[DFT (PBE)] LiBaGe₂ (Pnma): mass density = 4.64 g/cm3, energy relative to competing phases = -27 meV per atom, E_coh = 3.29 eV/atom, DOS at the Fermi level = 0.28 per eV per atom
[DFT (r2SCAN)] V₆C₂N(11-21) surface (P-31m): surface energy σ = 2.78 J m-2
[DFT (r2SCAN)] La₂Ir₃Pt(0001) surface (R-3m): work function = 2.98 eV
[VASP (mBJ)] 0.92 µm Ga₃InP₄ film with a doping density of 1 × 10^15 cm^-3: breakdown voltage = 55.3 V, electric field for a hole ionisation coefficient of 10⁴ cm⁻¹ = 0.571 MV/cm
[DFT (r2SCAN)] delafossite silver aluminum oxide (R-3m): mass density = 6.30 g/cm3, energy relative to competing phases = -59 meV per atom, E_coh = 5.21 eV/atom
[r2SCAN+U, scaled to measurement] LaZrTaO₆ (P312), ion: Mn4+: Mn⁴⁺ R-line energy (r²SCAN+U) = 1.87 eV
[r2SCAN+rVV10] Cs₂LiScI₆ (P-3m1): mass density = 4.51 g/cm3, energy relative to competing phases = -13 meV per atom, E_coh = 3.22 eV/atom
[G0W0 from HSE06] cubic lithium cesium molybdate, start: HSE06: smallest direct quasiparticle gap from G0W0 on top of HSE06 = 7.59 eV, minimum direct gap minus fundamental gap (G0W0 on HSE06) = 0.00 eV; vs measured: optical gap = 4.2 eV (single crystal, optical absorption edge)
[hybrid DFT (HSE06)] NaInSi₂O₆ pyroxene: calculated minimum direct band gap = 5.81 eV
[our DFT code (PBEsol)] MoS2: monolayer MoS2 with 2 Mo and 1 Pd added, structure b6acae: energy relative to the starting structure = -0.39 eV
[PBEsol interface line-up with HSE06 oxide band edges] WC on 2.6 nm HfO2 and 0.7 nm SiO2, contact plane with 2 Re: metal gate EWF = 4.48 eV
[r2SCAN+rVV10] Li4UO5 (I4/m): mass density = 5.86 g/cm3, energy relative to competing phases = -33 meV per atom, E_coh = 5.41 eV/atom
[DFT (r2SCAN)] Rb₂Sn₂O₃ (R-3m): volume per atom = 23.3 Å³/atom; vs measured: volume = 23.07 Å³/atom (diffraction)
[DFT (r2SCAN)] L12 Nb₃Si(111) surface: surface energy σ = 1.80 J m-2
[DFT (r2SCAN)] CaCuSb(001) surface (P4/nmm): surface energy σ = 0.44 J m-2
[hybrid DFT (HSE06)] Y2Te2S (Immm): calculated band gap = 0.62 eV
[DFT (r2SCAN)] CsSr₂Pb₃F₁₁ (Cm): magnetic moment per atom = 0.00 μ_B/atom
[DFT (r2SCAN)] NaLa₈H₈S₆ (R3m): E_form = -1.56 eV/atom
[DFT (r2SCAN)] BaSiAs₂ (C2/m): energy relative to competing phases = 37 meV per atom
[HSE (33% exact exchange) defect energies in mass action] SnO:Na (N_Na = 10^19.6 cm⁻³, T_growth = 700 °C, anion share = 1) (remark: in holes, at the solubility limit): base-10 logarithm of the doping limit per cm³ = 19.60
[DFT (r2SCAN)] UIr2Si2 (P4/nmm): E_form = -0.96 eV/atom
[DFT (PBE)] LaPt₃Be₂ (P6/mmm): volume per atom = 15.8 Å³/atom
[DFT (r2SCAN)] SmOsIrP₂ (P4/nmm): volume per atom = 16.4 Å³/atom
[DFT (PBE)] Pd₂B₂O (I4/mmm): volume per atom = 14.2 Å³/atom